SnGe₄ (space group C2/m, monoclinic) by optB88-vdW (remark: doubtful) => density of electronic states g(E) within roughly 0.4 eV on either side of the Fermi level 0.134 states/eV per atom
CsCl-type RuV by SCAN+rVV10 => density of electronic states g(E) within roughly 0.4 eV on either side of the Fermi level 1.454 states/eV per atom
TiZr₄Hf₃N₈ (space group Cm, monoclinic), neutral missing zirconium atom (site 3 of 4), 48-atom cell by r2SCAN => density of electronic states g(E) within roughly 0.4 eV on either side of the Fermi level 0.299 states/eV per atom
Ta5Nb3C4 (space group Cm), neutral Nb vacancy (site 1 of 3), 36-atom cell by r2SCAN+D3(BJ)-ATM => density of electronic states g(E) within roughly 0.4 eV on either side of the Fermi level 0.365 states/eV per atom
Mg₂Ca₆N (space group Fm3̄m, cubic), neutral missing calcium atom, 36-atom cell by LDA => density of electronic states g(E) within roughly 0.4 eV on either side of the Fermi level 0.828 states/eV per atom
Ga₄Pd₄La₃ (space group Immm, orthorhombic) by r2SCAN => density of electronic states g(E) within roughly 0.4 eV on either side of the Fermi level 0.717 states/eV per atom, Hill shear modulus 15.11 GPa, VRH Young's modulus 42.75 GPa, Hill-averaged Poisson ratio 0.415, polycrystalline P-wave velocity 3.632 km/s, speed of sound (shear waves, polycrystal) 1.387 km/s
Sc4AgZn2Al (space group R-3m) by vdW-DF3-opt2 => density of electronic states g(E) within roughly 0.4 eV on either side of the Fermi level 0.837 states/eV per atom
ScNi2In (space group Fm-3m), Lu substituting for Sc, 1 in 8 by PBEsol => density of electronic states g(E) within roughly 0.4 eV on either side of the Fermi level 0.670 states/eV per atom
CuSc₄Mg₃ (space group P4/mmm, tetragonal), neutral missing magnesium atom (12-fold site), 32-atom cell by HSE06 => density of electronic states g(E) within roughly 0.4 eV on either side of the Fermi level 0.695 states/eV per atom
GaMo₄GeC₂ (space group P6̄m2, hexagonal) by optPBE-vdW => density of electronic states g(E) within roughly 0.4 eV on either side of the Fermi level 0.589 states/eV per atom
Na (space group Im-3m) by HSE06 => density of electronic states g(E) within roughly 0.4 eV on either side of the Fermi level 0.405 states/eV per atom
Pt₂Ir (space group P3̄m1, trigonal), iridium-site iron, 1 in 9 by r2SCAN => density of electronic states g(E) within roughly 0.4 eV on either side of the Fermi level 1.225 states/eV per atom, degree of spin polarisation around E_F 2.11 %, total spin magnetic moment of the cell 5.819 Bohr magnetons, maximum site-projected spin moment 3.497 Bohr magnetons
Zn₃Rh₂Y (space group P6/mmm, hexagonal), neutral missing rhodium atom, 36-atom cell by HSE06 => density of electronic states g(E) within roughly 0.4 eV on either side of the Fermi level 0.413 states/eV per atom
NiCo₂TiSi₅ (space group P3m1, trigonal) by HSE06 => density of electronic states g(E) within roughly 0.4 eV on either side of the Fermi level 0.278 states/eV per atom
Fe4Pt4Pd2Mn5Ni (space group P2/m) by PBEsol (remark: not the ground state) => density of electronic states g(E) within roughly 0.4 eV on either side of the Fermi level 1.193 states/eV per atom, degree of spin polarisation around E_F -10.25 %, ω_max(Γ) of the simulation cell 277.5 cm⁻¹, maximum site-projected spin moment 3.486 Bohr magnetons, formation energy referenced to the C2/m phases of Fe₂Pt₂PdNi₃ and Fe₂Pt₂PdMn₃ -31.86 meV/atom
Al₄Pd₃Ir (space group R3, rhombohedral) by HSE03 => density of electronic states g(E) within roughly 0.4 eV on either side of the Fermi level 0.334 states/eV per atom
Au3Cu5 (space group Cmmm), neutral Cu-on-Au antisite (next to 4 Au and 8 Cu), 32-atom cell by HSE06 => density of electronic states g(E) within roughly 0.4 eV on either side of the Fermi level 0.212 states/eV per atom
IrLa₄Se₂S (space group P2/m, monoclinic), neutral sulfur-on-selenium antisite (site 2 of 2), 32-atom cell by PBEsol => density of electronic states g(E) within roughly 0.4 eV on either side of the Fermi level 0.690 states/eV per atom
Ba3Cu3Si2 (space group R-3m), neutral Cu-on-Si antisite, 32-atom cell by r2SCAN+SOC => density of electronic states g(E) within roughly 0.4 eV on either side of the Fermi level 0.451 states/eV per atom
VHf₂CN₂ (space group P3m1, trigonal), hafnium-site tantalum (next to 6 N), 1 in 8 by BEEF-vdW (remark: doubtful: the cells may differ in a second way, such as a distortion that only some of them made, so their differences needn't come from the stated change) => density of electronic states g(E) within roughly 0.4 eV on either side of the Fermi level 0.382 states/eV per atom
Cu₅Pt (space group Cm, monoclinic), copper-site gold (site 5 of 5), 1 in 30 by LDA => density of electronic states g(E) within roughly 0.4 eV on either side of the Fermi level 0.370 states/eV per atom
MgVRuCo (space group F-43m), neutral Ru-on-Mg antisite, 32-atom cell by WC => density of electronic states g(E) within roughly 0.4 eV on either side of the Fermi level 0.691 states/eV per atom, degree of spin polarisation around E_F 10.89 %, total spin magnetic moment of the cell 3.688 Bohr magnetons, maximum site-projected spin moment 0.747 Bohr magnetons
MgZr4Se8 (space group C2/m), S substituting for Se (site 1 of 3), 1 in 16 by vdW-DF-C09 => density of electronic states g(E) within roughly 0.4 eV on either side of the Fermi level 0.413 states/eV per atom
C15 Co₂Zr, zirconium-site lanthanum, 1 in 8 by optB88-vdW => density of electronic states g(E) within roughly 0.4 eV on either side of the Fermi level 1.247 states/eV per atom
TiNbGe (space group P-62m), neutral Ge vacancy (9-fold site), 27-atom cell by PBEsol => density of electronic states g(E) within roughly 0.4 eV on either side of the Fermi level 0.633 states/eV per atom
Ni2In3 (space group P-3m1) by r2SCAN+rVV10 => density of electronic states g(E) within roughly 0.4 eV on either side of the Fermi level 0.319 states/eV per atom
Ga₅MoHf₂ (space group I4/mmm, tetragonal), neutral missing gallium atom (next to 6 Ga, 4 Hf and 2 Mo), 32-atom cell by r2SCAN => density of electronic states g(E) within roughly 0.4 eV on either side of the Fermi level 0.458 states/eV per atom
NiIrSi (space group P4/nmm, tetragonal), neutral silicon-on-nickel antisite, 24-atom cell by r2SCAN => density of electronic states g(E) within roughly 0.4 eV on either side of the Fermi level 0.573 states/eV per atom
MoAs₂ (molybdenum diarsenide) (space group C2/m, monoclinic) by HSE06 => density of electronic states g(E) within roughly 0.4 eV on either side of the Fermi level 0.214 states/eV per atom
Heusler NbCo2Al (space group Fm-3m) by optB88-vdW => density of electronic states g(E) within roughly 0.4 eV on either side of the Fermi level 0.509 states/eV per atom, maximum site-projected spin moment 1.001 Bohr magnetons; vs experiment: ordered moment = 0.67 μB (for Co)
Pd₂Sr₃As₃ (space group Cmcm, orthorhombic) by MS1 => density of electronic states g(E) within roughly 0.4 eV on either side of the Fermi level 0.354 states/eV per atom
NiLaN (space group P4₂/mmc, tetragonal), nickel-site palladium, 25% Pd by MS0 => density of electronic states g(E) within roughly 0.4 eV on either side of the Fermi level 0.336 states/eV per atom